Computed values

We ran r²SCAN+D3(BJ) on Zr2I4BrCl (space group Pm, No. 6) (at 1.5 GPa) (remark: doubtful: the gap is so narrow that the bands may be crossed or inverted) and found that its calculated smallest direct gap is 0.402 eV.

When CBrN (space group Imm2, No. 44) is calculated with r²SCAN+D3(BJ), the calculated smallest direct gap is 5.562 eV.

We ran M06-2X on C6H8I2N2Ni (space group P2/c) and found that its calculated smallest direct gap is 6.466 eV.

When PbZn5Se2Te4 (space group P3m1, No. 156) (on the lattice of HgZn5Se2Te4) is calculated with PBEsol0, the calculated smallest direct gap is 2.284 eV.

When SnGeO4 (space group Cmmm, No. 65) (+2.4% biaxial strain in the (100) plane, other dimensions held) is calculated with evGW0@PBEsol, the calculated smallest direct gap is 2.356 eV.

We ran evGW0@r²SCAN on MgHgS2 (space group P3m1, No. 156) and found that its calculated smallest direct gap is 1.987 eV.

We ran DFT (PBEsol) on TeSe3O (space group P1, No. 1) (+3% uniaxial strain along [010]) and found that its calculated smallest direct gap is 1.202 eV.

We ran vdW-DF3-opt2 on C4H6I2N2Zn (space group Cmcm, No. 63) (at 8 GPa) and found that its calculated smallest direct gap is 2.641 eV.

When SnGe3O8 (space group C2/m, No. 12) (+2% uniaxial strain along [100], other dimensions held) is calculated with HSE06@PBE, the calculated smallest direct gap is 2.924 eV.

When AlAsSSe3 (space group P1) (on the lattice of AlPSSe3) is calculated with DFT (r2SCAN), the calculated smallest direct gap is 1.366 eV.

We ran hybrid DFT (HSE06) on RbAlS2 (space group Immm, No. 71) and found that its calculated smallest direct gap is 4.040 eV and its median energy of the optical transitions is 8.470 eV.

We ran r²SCAN0 on C18H12P4 (space group P-1, No. 2) (at 3 GPa) (remark: doubtful) and found that its calculated smallest direct gap is 1.482 eV.

We ran TM on Co4P4Se3S (space group R3, No. 146) (+1% biaxial strain in the (11-20) plane) and found that its calculated smallest direct gap is 1.250 eV.

We ran DD-PBE0 on Pb4Ga4GeS12 (space group P-421c, No. 114) (+2.4% biaxial strain in the (001) plane) and found that its calculated smallest direct gap is 3.407 eV. When unstrained Pb4Ga4GeS12 (P-421c) is measured, the band gap is 2.28 eV (optical absorption edge).

We ran SCAN0 on TlSbSe (space group Cm, No. 8) and found that its calculated smallest direct gap is 1.333 eV.

We ran SCAN on CsRb2TcO4 (space group I-42m, No. 121) (remark: doubtful: the cells may be in different spin or electronic states, so their differences needn't come from the stated change) and found that its calculated smallest direct gap is 1.213 eV.